Calculated properties

When BaSr2ZnO4 in Cmcm is calculated with DFT-HSE06, the calculated smallest valence-to-conduction band separation at the same k-point is 4.37 eV and the calculated electronic band gap Eg with SOC included is 4.33 eV.
When Ga2AlCrS6 in C2/c is calculated with DFT-HSE06, the calculated smallest valence-to-conduction band separation at the same k-point is 2.36 eV.
We ran DFT-HSE06 on Cs3NpBr6 in P21/c and found that its calculated smallest valence-to-conduction band separation at the same k-point is 3.83 eV.
When K3Sr2AmO6 in C2/m is calculated with DFT-HSE06, the calculated smallest valence-to-conduction band separation at the same k-point is 2.85 eV.
We ran DFT-HSE06 on Cs2MgNiCl6 in P-3m1 and found that its calculated smallest valence-to-conduction band separation at the same k-point is 4.57 eV.
When C16H20O2S in P-1 is calculated with DFT-HSE06, the calculated smallest valence-to-conduction band separation at the same k-point is 4.85 eV and the calculated electronic band gap Eg with SOC included is 4.82 eV.
We ran DFT-HSE06 on KLiYCl5 in C2/c and found that its calculated smallest valence-to-conduction band separation at the same k-point is 6.27 eV and its calculated electronic band gap Eg with SOC included is 6.26 eV.
We ran DFT-HSE06 on spinel MgSc2Se4 and found that its calculated smallest valence-to-conduction band separation at the same k-point is 2.03 eV, its calculated electronic band gap Eg with SOC included is 1.88 eV and its calculated spin-orbit-corrected direct band-gap energy is 1.88 eV. Experiment gives MgSc2Se4 (Fd-3m) a band gap of 2.3 eV (powder, optical absorption).
When Ag2InAlTe4 in I-4 is calculated with DFT-HSE06, the calculated smallest valence-to-conduction band separation at the same k-point is 1.52 eV, the calculated electronic band gap Eg with SOC included is 1.30 eV and the calculated spin-orbit-corrected direct band-gap energy is 1.30 eV.
We ran DFT-HSE06 on Tl2HgVCl6 in I4/m and found that its calculated smallest valence-to-conduction band separation at the same k-point is 1.90 eV and its calculated electronic band gap Eg with SOC included is 1.82 eV.
When Au4BrCl3 in Cmm2 is calculated with DFT-HSE06, the calculated smallest valence-to-conduction band separation at the same k-point is 2.76 eV, the calculated electronic band gap Eg with SOC included is 2.71 eV and the calculated spin-orbit-corrected direct band-gap energy is 2.71 eV.
We ran DFT-HSE06 on Na3HoBr6 in R3 (remark: 4f levels left out) and found that its calculated smallest valence-to-conduction band separation at the same k-point is 5.86 eV.
We ran r²SCAN+rVV10 on RbCuTe in P-6m2 and found that its calculated smallest valence-to-conduction band separation at the same k-point is 1.00 eV and its calculated electronic band gap Eg with SOC included is 0.78 eV.
When LaGaSe2 in Cm is calculated with DFT-HSE06, the calculated smallest valence-to-conduction band separation at the same k-point is 1.50 eV and the calculated electronic band gap Eg with SOC included is 0.95 eV.
When Rb3HTe2O8 in C2/m is calculated with DFT-HSE06, the calculated smallest valence-to-conduction band separation at the same k-point is 4.58 eV, the calculated electronic band gap Eg with SOC included is 4.56 eV and the calculated spin-orbit-corrected direct band-gap energy is 4.59 eV.
We ran DFT-HSE06 on PbBAsS4 in P21 and found that its calculated smallest valence-to-conduction band separation at the same k-point is 2.81 eV, its calculated electronic band gap Eg with SOC included is 2.46 eV and its calculated spin-orbit-corrected direct band-gap energy is 2.49 eV.